DFT results

According to PBEsol, L12 PbPd3 has an average volume per atom of 16.5 Å^3/atom. Experiment gives PbPd3 (Pm-3m) a volume of 16.16 Å³/atom (diffraction).